DFT results

At the PBE level, monoclinic NbTi₃O₈ (niobium titanium oxide) (P2/m) (+4.5% [010]/[001] shear strain) shows an E_strained − E_unstrained of 6.953 meV/atom and a shear stress of 4.492 GPa.
According to vdW-DF-C09, AlGaMgO4 (R3m) (at 9 GPa) has a V/N of 10.0 A^3/atom.
At the PBE level, hcp cobalt shows a V/N of 10.8 A^3/atom. In the lab, it shows a volume of 11.07 Å³/atom (diffraction).
According to LDA, CdI2-type magnesium iodide (P3̄m1) has a bulk elastic modulus of 20 GPa.